Computed values

Crystal; Symmetry; Case; Functional; Remark; Result; measured
alpha-silicon nitride; P31c, trigonal; under biaxial strain of -0.5% in the (0001) plane; PET-OMat-S (machine-learned potential); -; mean atomic volume 10.6 Å³/atom; unstrained Si3N4 (P31c): volume 10.49 Å³/atom (diffraction)
aluminum tantalate; C2/m, monoclinic; -2.25% uniaxial deformation along [010]; r²SCAN; -; "longest Ta bond length in the first coordination shell 2.288 Å; strain averaged over the two transverse directions 0.611 %"; -
tantalum tungsten molybdenum arsenide (TaWMoAs3); P-6m2, hexagonal; with the lattice vectors of TaWMoP3; GGA-PBEsol; -; density of electronic states g(E) within roughly 0.4 eV on either side of the Fermi level 0.407 states/eV per atom; -
8H-silicon carbide; -; +0.5% uniaxial deformation along [1-100]; Vashishta (force field); -; mean atomic volume 10.3 Å³/atom; unstrained SiC (8-layer polytype, P63mc): volume 10.34 Å³/atom (diffraction)
sodium lithium niobium oxide (NaLiNbO2); P3m1, trigonal; -; vdW-DF-cx; -; mean atomic volume 12.7 Å³/atom; -
Ge2Si3; R-3m, rhombohedral; -; GGA-PBE; -; effective mass of electrons 0.27 m_0; -
FeNiS4; P2/m; -1% uniaxial strain along [100]; DFT-LDA; -; "lattice parameter a 4.401 Å; cell parameter along the b axis 3.401 Å; unit-cell edge length c 5.371 Å; crystallographic density Dx 5.017 g/cc; mean nearest-neighbour (NN) spacing 2.178 Å; minimum first-shell coordination distance d_min of S 2.109 Å"; -
NaH2P3O9; P-1, triclinic; -; HSE06@PBE; -; calculated band gap 7.79 eV; -
In3Ga3As5Sb; Cm, monoclinic; -; PET-MAD-S 1.6 (machine-learned potential); -; "Voigt–Reuss–Hill shear modulus 30.73 GPa; Hill-averaged Young's modulus 77.91 GPa; ν (Hill average) 0.268; theoretical Vickers hardness (Hv, empirical model) 4.640 GPa; isotropic aggregate VP 4.203 km s⁻¹; speed of sound (shear waves, polycrystal) 2.367 km s⁻¹"; -
indium bismuth fluoride (In2BiF); P4/nmm, tetragonal; -; PBE+D3(BJ); -; "lattice parameter a 4.074 Å; unit-cell edge length c 12.28 Å; crystallographic density Dx 7.454 g/cc; mean nearest-neighbour (NN) spacing 2.803 Å; minimum first-shell coordination distance d_min of F 2.473 Å; longest F bond length in the first coordination shell 2.473 Å"; -
intermetallic Na9Pb4; Cmcm, orthorhombic; -; GGA-PBEsol; -; density of electronic states g(E) within roughly 0.4 eV on either side of the Fermi level 0.292 states/eV per atom; -
magnesium cadmium zinc sulfide (MgCd2ZnS4); Cm, monoclinic; -; GGA-PBEsol; -; mean atomic volume 22.8 Å³/atom; -
CuAu-ordered GaAlAs2; -; -; SevenNet-l3i5 (machine-learned potential); -; lowest zone-center optical phonon frequency (negative if imaginary) 94.15 cm-1; -
Sn3Ge3N8; P-6, hexagonal; under biaxial strain of +3% in the (0001) plane; GGA-PBE; -; "lattice parameter a 8.767 Å; unit-cell edge length c 3.245 Å; crystallographic density Dx 5.274 g/cc; mean nearest-neighbour (NN) spacing 1.935 Å; minimum first-shell coordination distance d_min of Sn 2.033 Å; longest Sn bond length in the first coordination shell 2.121 Å"; -
B2 rhodium aluminide; -; -; AM05; -; bulk modulus B 212 GPa; -
intermetallic Mn2Fe2CoNi3; P4mm, tetragonal; under biaxial strain of +3% in the (001) plane; GGA-PBEsol; -; mean atomic volume 10.8 Å³/atom; -
Ag2CuSn; Fm-3m; -; MS2; -; "density of electronic states g(E) within roughly 0.2 eV on either side of the Fermi level 0.218 states/eV per atom; mean carrier speed at the Fermi energy 12.10 10⁵ m/s"; -
Ga2PN; P-4m2, tetragonal; under an applied pressure of 8 GPa; GGA-PBEsol; -; mean atomic volume 14.5 Å³/atom; -
Nb6AsP5; Cm, monoclinic; -; GGA-PBE; -; E_form -0.98 eV per atom; -
copper mercury iodide (CuHgI4); P-4m2, tetragonal; -; r2SCAN+rVV10; -; density of electronic states g(E) within roughly 0.2 eV on either side of the Fermi level 0.709 states/eV per atom; -
intermetallic TiRuIrAl; P4mm, tetragonal; -1% uniaxial deformation along [110]; r²SCAN; -; calculated band gap 0.00 eV; -
Cd3SeTe2; P3m1, trigonal; -2.4% uniaxial deformation along [0001]; DFT-LDA; -; lowest zone-center optical phonon frequency (negative if imaginary) 28.25 cm-1; -
SnReS3Te; P3m1, trigonal; -; GGA-PBE; doubtful: it includes the strain energy of another functional's geometry; E_form -0.08 eV per atom; -
titanium platinum selenide (TiPtSe4); P2/m, monoclinic; -; MACE-MPA-0 (machine-learned potential); doubtful: it includes the strain energy of another functional's geometry; E_form -0.66 eV per atom; -